Computed values

compound & space group & system & measured & theory & mean atomic volume [Å³/atom] \\
\hline
PbHg5S2Te4 & #156 & - & - & PET-OMat-S (machine-learned potential) & 35.0 \\
cubic perovskite rubidium calcium hydride & - & +2.4% (001) biaxial strain & unstrained RbCaH3 (Pm-3m): volume = 18.80 Å³/atom (diffraction) & PET-OMat-S (machine-learned potential) & 19.4 \\
Na4CuCl5 & #160 & - & - & r2SCAN & 26.6 \\
ordered Mg0.25Zn0.75Te & #215 & - & - & HSE06 & 30.2 \\